Q: What does WC give for NiCuAgPt (space group Pmmm) (remark: doubtful)?
A: The magnetization M is 0.0 μB per atom.

Q: What does AM05 give for Pb3SSe2 (space group C2/m)?
A: The calculated E_g is 0.4 eV.

Q: What does PBE0@PBE give for In3P2As (space group Cc) (+0.5% uniaxial strain along [001])?
A: The calculated lowest direct band-gap energy E_dir is 1.574 eV.

Task: estimate the DFT (PBE) result for TaWMoC3 (space group P3m1).
Answer: density of states within about 0.2 eV of the Fermi energy 0.440 states/eV per atom

Task: estimate the DFT (PBE) result for V5P4Br4 (space group Cm) (under biaxial strain of -1% in the (001) plane).
Answer: a-axis length 11.90 Å, b 6.685 Å, cell parameter along the c axis 8.409 Å, theoretical density 4.805 g/cm3, average distance from each atom to its closest neighbor 2.392 Å and min. P–1NN distance 2.265 Å

Task: estimate the DFT (PBEsol) result for Cu3AgO2 (space group R-3m) (at 16 GPa) (remark: without LO-TO splitting).
Answer: highest Γ-point phonon frequency 736 cm⁻¹

Q: What does MACE-MPA-0 (machine-learned potential) give for HgB2TiO6 (space group R-3)?
A: The G_VRH is 29.31 GPa, the E_VRH is 80.87 GPa, the second-order elastic constant C11 is 242.1 GPa, the second-order elastic constant C12 is 102.3 GPa, the second-order elastic constant C13 is 66.58 GPa and the second-order elastic constant C33 is 124.3 GPa.

Task: estimate the DFT (PBE) result for ordered In0.5Ga0.5P (space group P3m1).
Answer: atomic volume 24 Å^3/atom

As measured, unstrained InS (orthorhombic, Pnnm) has a smallest direct gap of 2.58 eV (single crystal, 10 K, optical absorption).
Q: What does HSE06@PBE give for indium monosulfide (space group R3m) (constrained to the InSe lattice)?
A: The calculated lowest direct band-gap energy E_dir is 0.877 eV.

Q: What does DFT-LDA give for LiGePO5 (space group Pnma) (constrained to the LiTiPO5 lattice)?
A: The average distance from each atom to its closest neighbor is 1.680 Å and the average Ge-site bond length (6 nearest neighbors) is 1.923 Å.

Task: estimate the r2SCAN meta-GGA result for Ti5ZrN6 (space group C2/m) (under uniaxial strain of +2.4% in the [010] direction, other dimensions fixed).
Answer: density of states within about 0.4 eV of the Fermi energy 0.401 states/eV per atom

Task: estimate the DFT (PBE) result for LiAuO (space group I4/mmm).
Answer: elastic Debye temperature θ_D 227.0 K

When GaTe0.5Se0.5 (alloy, monoclinic, C2/m) is measured, the band gap is 1.8 eV (nanostructure, photoluminescence).
Q: What does HSE06@PBE give for Ga2TeSe (space group R3m) (-1.5% biaxial strain in the (0001) plane, other dimensions held) (remark: doubtful: the step to a band edge, which was taken from another method's bands, may not hold here)?
A: The calculated lowest direct band-gap energy E_dir is 0.937 eV.

Task: estimate the DFT (PBE) result for Au3RbO2 (space group P-3m1) (remark: without LO-TO splitting).
Answer: highest Γ-point phonon frequency 526 cm⁻¹

Task: estimate the rev-vdW-DF2 result for indium(I) iodide (space group Cmcm) (uniaxial [010] strain of +0.8%) (remark: doubtful).
Answer: direction-averaged hole mass m_h (harmonic mean) 0.277 m0

Task: estimate the DFT (PBEsol) result for Co5Fe3 (space group Pmm2) (under biaxial strain of +0.8% in the (010) plane) (remark: doubtful).
Answer: density of states within about 0.2 eV of the Fermi energy 1.688 states/eV per atom, spin polarisation in the vicinity of the Fermi level 23.43 %, largest single-site spin moment (m_max) 1.639 μ_B, E_strain 1.807 meV atom⁻¹ and avg. in-plane stress (+ = tension) 3.587 GPa